Simulation summary

Ru$_{3}$Sn$_{2}$ in R$\bar{3}$m, rhombohedral / SCAN / net magnetic moment: 0.34 μB per atom
Zr$_{2}$NbN$_{3}$ in I4/mmm, tetragonal, +1.5% uniaxial strain along [001] / PBE / volume: 11.8 Å³ per atom
Sn$_{5}$GePb$_{4}$ in Imm2, orthorhombic / LDA / formation energy: 0.16 eV per atom
K$_{2}$VAsO$_{6}$ in Fm$\bar{3}$m, cubic, at 9 GPa / PBE (remark: doubtful) / calculated band gap: 0.66 eV
CoIrGeSi in Pmm2, orthorhombic / PBE / density: 10.89 g/cm³ / mean distance to the nearest neighbour: 2.403 Å / lattice constant a: 2.908 Å / lattice constant b: 3.623 Å / lattice constant c: 5.094 Å / mean distance from the Ir site to its 10 nearest neighbours: 2.682 Å
AlN, +3% uniaxial strain along [11-20] / PBE / calculated smallest direct gap: 3.973 eV [expt.: unstrained AlN (wurtzite, P63mc): band gap 5.9 eV (300 K)]
Cd6Se5Te in R3 / r2SCAN+D3(BJ) / mean electron effective mass: 0.10 electron masses
MnRhNiSi in F$\bar{4}$3m, cubic / PBE / net magnetic moment: 1.03 μB per atom
Al$_{5}$P$_{3}$As$_{2}$ in R3m, rhombohedral / GFN1-xTB (tight binding) / lowest optical phonon at the zone centre (negative if imaginary): 46.09 cm⁻¹
Sn$_{2}$ZrPbO$_{6}$ in Fm$\bar{3}$m, cubic / PBEsol / density: 7.294 g/cm³ / mean distance to the nearest neighbour: 2.232 Å / lattice constant a: 8.317 Å / mean distance from the Sn site to its 12 nearest neighbours: 2.941 Å
MgZn$_{2}$S$_{2}$Se in P3m1, trigonal, -3% biaxial strain in the (0001) plane / revPBE / calculated band gap: 1.62 eV
Ta in Im$\bar{3}$m, cubic, at 20 GPa / r2SCAN+rVV10 / density of states within about 0.2 eV of the Fermi level: 1.142 states/eV per atom / mean Fermi velocity: 6.898 10⁵ m/s / Drude plasma energy (mean over directions): 9.809 eV / resistivity times mean free path, ρλ (mean over directions): 3.944 10⁻¹⁶ Ω m² [expt.: Ta (Im-3m) at ambient pressure: plasma energy 7.2 eV (295 K, Drude fit)]
VSnS$_{4}$, nanosheet, on the lattice of VSnSe4 / PBE (remark: doubtful) / spin polarisation near the Fermi level: 68.71 % / largest spin moment on one atom: 0.771 μB
Zn$_{2}$SSe in P3m1, trigonal / Stillinger-Weber (force field) / bulk modulus: 81 GPa
SnSi$_{11}$ in C222, orthorhombic, at 6 GPa / PBEsol / density of states within about 0.4 eV of the Fermi level: 0.354 states/eV per atom
Sc$_{2}$InN$_{3}$ in Immm, orthorhombic / PBE / mean electron effective mass: 0.42 electron masses